DFT results

MoW$_2$S$_4$Se$_2$ (Cm, no. 8), two-dimensional crystal, number of layers: 2
functional: HSE06@PBE
remark: doubtful
electron affinity: 3.58 eV

Si$_6$C$_3$Sn$_2$Ge (Cm, no. 8)
functional: DFT-PBE
longitudinal speed of sound in a polycrystal: 6.867 km/s
transverse speed of sound in a polycrystal: 4.136 km/s
elastic Debye temperature: 523.5 K

CsI (cesium iodide) (Fm$\bar{3}$m, no. 225), (001)-oriented surface, 11.7 Å thin film
functional: DFT-r2SCAN
electron affinity: 1.12 eV
lab value: CsI (Pm-3m): electron affinity = 0.1 eV

Ge$_2$SSe, neutral point defect $\mathrm{S_{Se}}$ in a sheet, 36-atom host supercell
functional: DFT (LDA)
calculated widest gap near the Fermi level: 1.099 eV
calculated gap between filled and empty levels: 1.099 eV

WGe$_2$ (tungsten germanide) (I4/mmm, no. 139), (110)-oriented surface, 9.4 Å thin film
functional: RPBE
density of states within about 0.2 eV of the Fermi level: 0.618 states/eV per atom

Li$_2$ReCl$_6$ (lithium rhenium chloride), neutral point defect $\mathrm{Vac_{Li}}$ in a sheet, 36-atom supercell, referenced to the pure elements
functional: PET-OMat-S (machine-learned potential)
formation energy: 3.04 eV

zinc blende CdTe (F$\bar{4}$3m, no. 216), (110)-oriented surface, 11.4 Å thin film
functional: HSE06@PBE
calculated band gap: 2.04 eV
lab value: bulk CdTe (F-43m): band gap = 1.5 eV (bulk)

Fe (Fm$\bar{3}$m, no. 225), (001)-oriented surface, 8.5 Å thin film
functional: DFT-PBEsol
remark: doubtful
work function: 5.01 eV
lab value: Fe (Im-3m): work function = 4.67 eV ((001) face)

CdZn$_2$O$_3$ (cadmium zinc oxide) (P2$_1$, no. 4), point defect $\mathrm{Ni_{Zn}}$ (site 2 of 2), 1 out of 8
functional: DFT-r2SCAN
net spin moment of the cell: 2.042 μB
largest spin moment on one atom: 1.606 μB

tetragonal WBaO$_4$, (001)-oriented surface, 12.9 Å thin film
functional: DFT-PBE
mean distance to the nearest neighbour: 1.966 Å
distance between the film's outermost nuclei: 11.54 Å
shortest distance between two atoms: 1.788 Å

PtS$_2$ (platinum sulfide) (P$\bar{3}$m1, no. 164), two-dimensional crystal, number of layers: 2
functional: DFT-PBE
electron affinity: 4.73 eV

BaPbSn$_2$O$_6$ (barium lead tin oxide) (I$\bar{4}$2m, no. 121)
functional: DFT-PBE
calculated band gap: 1.18 eV